Cd4Se3S in Amm2 / GGA-PBEsol (remark: doubtful) / direction-averaged optical dielectric constant: 6.991 / n∞ (orientational average): 2.644; vs expt.: CdSe0.75S0.25 (alloy, P63mc): refractive index = 2.38 (film, transmission)
tetragonal CuV₂Si in P4/mmm, fixed V₂CuAl cell / revTPSS (remark: doubtful) / mean carrier speed at the Fermi energy: 3.743 10⁵ m/s